Calculated properties

With PET-OMAD-S (machine-learned potential), we obtain for Y3In2Al2GaN8 (Cm, monoclinic) (+2.4% strain applied along the [100] axis) a cell volume per atom of 12 Å3/atom.
With r2SCAN, we obtain for ordered Hf0.75Ti0.25O2 (I-42m, tetragonal) a cell volume per atom of 11 Å3/atom.
Calculations on WTiSi2 (Pmm2, orthorhombic) with PBEsol yield a density of states within about 0.2 eV of the Fermi energy of 0.402 states/eV per atom and an average Fermi velocity of 5.959 10⁵ m/s.
Calculations on BaInP (I41md) (at 1.5 GPa) with PBE0 (remark: doubtful: the step to a band edge, which was taken from another method's bands, may not hold here) yield a theoretical bandgap of 0.8 eV.
Calculations on ordered HfSSe0.5Te0.5 (P3m1, trigonal) with rev-vdW-DF2 yield a mass density of 7.095 g/cm^3, a mean nearest-neighbor separation of 2.635 angstrom, a lattice constant a of 3.617 angstrom, a c-axis length of 12.97 angstrom and a ⟨d_NN⟩ (Hf site, 6-fold coordination) of 2.681 angstrom.
With PBEsol, we obtain for Cu4InGa3O8 (P-3m1) (-2% biaxial strain in the (10-10) plane) an average electron effective mass of 0.57 m₀.
Calculations on Li2SrMgP2O8 (P-3, trigonal) with PBE yield a c33 of 144.3 GPa, a c44 of 55.21 GPa, a ν_VRH of 0.253, a polycrystalline longitudinal sound velocity of 6.848 km s⁻¹, a transverse wave speed c_T in a polycrystalline solid of 3.939 km s⁻¹ and a θ_D from elastic constants of 585.5 K.
Calculations on spinel CuCo2O4 (+1.6% biaxial (001) strain at constant perpendicular cell length) with PBE (remark: doubtful) yield a density of states within about 0.4 eV of the Fermi energy of 0.629 states/eV per atom and an electron spin polarization in an energy window around E_F of -45.50 %.
Calculations on ordered Sc0.5In0.25Ga0.25N (R-3m, rhombohedral) with PBEsol yield a total (electronic + ionic) dielectric constant of 45.
With PBEsol, we obtain for GaAlO3 (Cm, monoclinic) ((001) in-plane biaxial strain of +2.25%) a theoretical minimum direct band gap of 2.944 eV. When GaAlO3 (alloy, R-3c) is measured, the band gap is 6.45 eV (film, XPS energy-loss onset).
With r2SCAN, we obtain for Nb4Hf2C3 (C2/m) a cell volume per atom of 15 Å3/atom.
With PBE, we obtain for paraelectric LiNbO3 (pressurized to 6 GPa) a theoretical bandgap of 2.7 eV. Measurements on LiNbO3 (R3c) at ambient pressure find an optical gap of 3.8 eV (optical absorption).
Calculations on CrMnB8 (C2/m, monoclinic) (+2.4% strain applied along the [100] axis) with MACE-MPA-0 (machine-learned potential) yield an elastic strain energy of 6.515 meV atom⁻¹ and a uniaxial stress (tension positive) of 11.57 GPa.
With PBE, we obtain for MoMnP2 (P-3m1, trigonal) a density of states within about 0.2 eV of the Fermi energy of 0.524 states/eV per atom, an average Fermi velocity of 3.765 10⁵ m/s, an electron spin polarization in an energy window around E_F of -0.06 % and a largest local spin magnetic moment μ_spin of 1.771 Bohr magnetons.
With HSE06, we obtain for wurtzite CdO a theoretical bandgap of 1.1 eV. In the lab, CdO (phase not stated) shows a band gap of 0.84 eV (indirect).
With PBEsol, we obtain for Y2GeO5 (C2/c, monoclinic) ((100) in-plane biaxial strain of -1.2%) a theoretical bandgap of 4.1 eV.
Calculations on ordered W0.6Mo0.4Si2 (C2/m, monoclinic) (+0.5% strain applied along the [001] axis) with PET-OMAD-S (machine-learned potential) yield a cell volume per atom of 13 Å3/atom.
With B3LYP, we obtain for InI (Pm-3m, cubic) a theoretical minimum direct band gap of 2.376 eV.
With PBE, we obtain for an isolated sheet of TaWS4 a WF of 5.8 eV.
Calculations on WP (P-6m2, hexagonal) with WC yield a density of states within about 0.2 eV of the Fermi energy of 0.377 states/eV per atom and an average Fermi velocity of 6.888 10⁵ m/s.
Calculations on SrHfCu10 (P6/mmm, hexagonal) ((10-10) in-plane biaxial strain of -0.75%) with SevenNet-l3i5 (machine-learned potential) yield a cell volume per atom of 15 Å3/atom.
With SCAN, we obtain for an isolated sheet of WSSe a theoretical bandgap of 0.0 eV.
Calculations on ordered In0.5Al0.5Sb (R3m, rhombohedral) with PET-OMAD-S (machine-learned potential) yield an arithmetic mean of the Voigt and Reuss shear moduli of 24.87 GPa, a Young's modulus (Voigt–Reuss–Hill average) of 63.44 GPa, a c11 of 84.09 GPa, a c12 of 29.56 GPa, a c13 of 26.12 GPa and a c33 of 91.80 GPa.
With Stillinger-Weber (force field), we obtain for Hg3S2Se (Imm2, orthorhombic) a bulk modulus B_0 of 62 GPa.
With PBE, we obtain for ordered In0.5Ga0.25Al0.25N (Cm, monoclinic) (-1% strain applied along the [100] axis) a lattice constant a of 12.24 angstrom, a b of 3.368 angstrom, a c-axis length of 5.862 angstrom, a mass density of 5.913 g/cm^3, a mean nearest-neighbor separation of 1.985 angstrom and a minimum first-shell distance around Ga of 1.935 angstrom.
Calculations on NbMoN2 (P-3m1) with PET-OMat-S (machine-learned potential) yield a c44 of 241.8 GPa, a ν_VRH of 0.249, a polycrystalline longitudinal sound velocity of 8.221 km s⁻¹, a transverse wave speed c_T in a polycrystalline solid of 4.751 km s⁻¹ and a θ_D from elastic constants of 715.6 K.
With r2SCAN+D3(BJ), we obtain for In5Ga3Se8 (P3m1) a theoretical bandgap of 0.8 eV.
With PBE+U, we obtain for Ba2Hg3Ni7O14 (C2/m, monoclinic) a ΔE_f of -1.1 eV per atom.
Calculations on CoGa3O6 (R3, rhombohedral) with PBE+U yield a ΔE_f of -2.0 eV per atom.
Calculations on an isolated sheet of NbWTe4 (in-plane ε_xx = ε_yy = +1.5%) with PET-OMAD-S (machine-learned potential) yield an elastic strain energy of 3.918 meV atom⁻¹ and a mean normal membrane stress (tension positive) of 1.123 N/m.
With PBEsol, we obtain for Ge5Sn (I-4m2, tetragonal) (+1.5% [001] uniaxial strain, lateral dimensions fixed) a mean nearest-neighbor separation of 2.518 angstrom, a minimum first-shell distance around Sn of 2.620 angstrom and a largest Sn–ligand distance in the first coordination shell of 2.620 angstrom.
With PBE, we obtain for RuNbO4 (Cmmm, orthorhombic) (pressurized to 5 GPa) a lattice constant a of 6.532 angstrom, a b of 6.620 angstrom, a c-axis length of 3.101 angstrom, a mass density of 6.390 g/cm^3, a mean nearest-neighbor separation of 2.002 angstrom and a minimum first-shell distance around O of 1.992 angstrom.